Computed values

## BaLuFe2O5 (space group P4/mmm)
PBEsol+SOC results
net spin moment: 0.8 μB/atom

## TiFe6Ge4Si2 (space group P6/mmm), +3% uniaxial strain along [1-100]
r2SCAN meta-GGA results
remark: doubtful: the run may have ended in a false, metastable or unconverged electronic or spin state
density of states N(E) averaged over approximately E_F ± 0.4 eV: 0.531 states/eV per atom
maximum spin magnetic moment on a single atom: 2.451 μB

## Zr2PbP (space group P63/mmc, No. 194)
LAK results
density of states N(E) averaged over approximately E_F ± 0.2 eV: 0.704 states/eV per atom

## Cs2WI6 (space group Fm-3m)
DFT (PBEsol) results
average volume per atom: 39 Å³ per atom

## CsTaBr6 (space group R-3)
WC results
frequency of the lowest Γ-point optical mode (negative values denote imaginary frequencies): 27.75 cm-1

## Sr2RuPbO6 (space group P4/mmm)
DFT (PBEsol) results
density of states N(E) averaged over approximately E_F ± 0.2 eV: 0.333 states/eV per atom
spin polarisation near the Fermi level: -75.97 %

## rock-salt NbC (space group Fm-3m, No. 225), applied [110]–[001] shear of +2.25%
vdW-DF2 results
elastic strain energy: 2.786 meV atom⁻¹
τ: 3.427 GPa

## Nb6CuAsP (space group P-6, No. 174), (0001) biaxial strain, ε = +1.2%
r2SCAN meta-GGA results
density of states N(E) averaged over approximately E_F ± 0.2 eV: 0.847 states/eV per atom
elastic strain energy: 3.309 meV atom⁻¹
average in-plane stress (σ_xx + σ_yy)/2 (tensile > 0): 2.725 GPa

## Mg2Cu (space group P4/mmm, No. 123)
HSE06 hybrid DFT results
remark: doubtful: it includes the strain energy of another functional's geometry
E_form: 0.0 eV per atom
expt.: Mg2Cu (Fddd): formation enthalpy = -26.4 kJ/mol, or -0.09121 eV/atom (powder, solution calorimetry in liquid tin)

## C6H10Cl4N4Ni (space group P-1, No. 2)
optB88-vdW results
remark: doubtful: it includes the strain energy of another functional's geometry
E_form: -0.3 eV per atom

## rhombohedral KNbO3 (space group R3m, No. 160)
optPBE-vdW results
remark: doubtful
hole eff. mass (directional harmonic avg.): 1.772 m₀

## Fe6Si3N2 (space group R-3m, No. 166), at 6 gigapascals
r2SCAN meta-GGA results
remark: doubtful
net spin moment: 0.6 μB/atom

## CsBaHgBi (space group F-43m, No. 216), same cell size and shape as RbBaHgBi
optB88-vdW results
effective mass of electrons: 0.15 m₀

## BeTe (space group P-3m1, No. 164)
LMBJ results
hole eff. mass (directional harmonic avg.): 0.401 m₀

## Ti3FeTe6 (space group R-3, No. 148)
r2SCAN meta-GGA results
bulk modulus B: 57 GPa

## Fe4Co3 (space group I4/mmm)
MEAM (force field) results
c44: 153.8 GPa
Poisson's ratio ν_H in the Hill approximation: 0.322